1. KB3S5 [P1]: MACE-MPA-0 (machine-learned potential) cell volume per atom 21.6 Å³/atom
2. Ga2O3 (gallia) [R3m], -1% (0001) biaxial strain: r2SCAN cell volume per atom 10.1 Å³/atom; vs expt.: unstrained Ga2O3 (C2/m): volume 10.44 Å³/atom (273 K, diffraction)